Computed values

| Crystal | Space group | Method | Result | measured |
|---|---|---|---|---|
| cubic Ta$_2$O$_3$Br$_4$ | I4$_1$32 | r²SCAN | volume 33.6 A^3/atom | - |
| rhombohedral BaPb$_2$As$_2$ | R$\bar{3}$m | r2SCAN+rVV10 | formation energy from the elements -0.70 eV/atom | - |
| tetragonal Tl$_2$BaCl$_4$ | P4/mmm | r2SCAN+rVV10 | energy above the lowest-energy combination of other phases 57 meV/atom | - |
| Tl4Ba3O5 | P-3m1 | r2SCAN+rVV10 | total magnetic moment per atom 0.00 μB per atom | - |
| cubic MgTaRh$_2$ | Fm$\bar{3}$m | GGA-PBE | total magnetic moment per atom 0.00 μB per atom | - |
| rhombohedral KNbS$_2$ | R$\bar{3}$m | r2SCAN+rVV10 | total magnetic moment per atom 0.00 μB per atom | - |
| hexagonal LaCo$_2$Ni$_3$ | P6/mmm | GGA-PBE | formation energy from the elements -0.12 eV/atom | - |
| AgPdO3 | Im-3 | r²SCAN | total magnetic moment per atom 0.00 μB per atom | - |
| orthorhombic S$_8$O | Cmc2$_1$ | r2SCAN+D4 | volume 24.6 A^3/atom | S8O (Pca21): volume = 23.66 Å³/atom (diffraction) |
| tetragonal ZrO$_2$ | P4$_2$/m | GGA-PBE | mass per unit volume 3.34 g/cm3; energy above the lowest-energy combination of other phases 144 meV/atom; crystal binding energy relative to isolated atoms 7.42 eV/atom | ZrO2 (baddeleyite, P21/c): density = 5.826 g/cm³; ZrO2 (monoclinic, P21/c): cohesive energy = 7.63 eV per atom (atomization enthalpy at 298 K, thermochemical cycle) |
| cubic Ba$_2$FeUO$_6$ | Fm$\bar{3}$m | r2SCAN+U | highest magnetic moment on any atom 4.01 μ_B; magnetic polarization J 0.48 T; lowest energy among non-FM spin configurations, referenced to FM 19.2 meV per magnetic atom | - |
| NaCaLa2Sb3 | Cc | r2SCAN+rVV10 | formation energy from the elements -1.21 eV/atom | - |
| rhombohedral SrPbF$_6$ | R$\bar{3}$ | HSE06 | calculated minimum direct band gap 5.87 eV | - |
| rhombohedral Ce$_2$ScB$_4$ | R$\bar{3}$m | GGA-PBE | volume 13.9 A^3/atom | - |
| monoclinic LiMn$_4$O$_8$ | P2/m | r2SCAN+U | formation energy from the elements -1.93 eV/atom | - |
| RbBF4 | I-4 | r²SCAN | energy above the lowest-energy combination of other phases 28 meV/atom | - |
| Ba2FeTaO6 | Cmmm | r2SCAN+U | calculated band gap E$_g$ 2.54 eV | - |
| tetragonal CsSrTeCl | P4/mmm | HSE06 | calculated minimum direct band gap 2.73 eV | - |
| monoclinic PbCr$_2$O$_4$ | P2/c | r2SCAN+U | volume 12.9 A^3/atom | - |
| SrMgSn | Pnma | GGA-PBE | formation energy from the elements -0.57 eV/atom | - |
| monoclinic Mn$_2$Fe$_4$AlS$_8$ | C2 | r²SCAN | volume 20.4 A^3/atom | - |
| hexagonal YCoNi$_4$ | P6/mmm | r²SCAN | highest magnetic moment on any atom 1.90 μ_B; magnetic polarization J 0.47 T; Fermi-level spin polarization magnitude 59 %; lowest energy among non-FM spin configurations, referenced to FM 23 meV per magnetic atom | - |
| CaHgIn | Pnma | r²SCAN | total magnetic moment per atom 0.00 μB per atom | - |
| trigonal Na$_2$PuF$_6$ | P$\bar{3}$ | r²SCAN | mass per unit volume 5.99 g/cm3; energy above the lowest-energy combination of other phases -48 meV/atom; crystal binding energy relative to isolated atoms 4.74 eV/atom | - |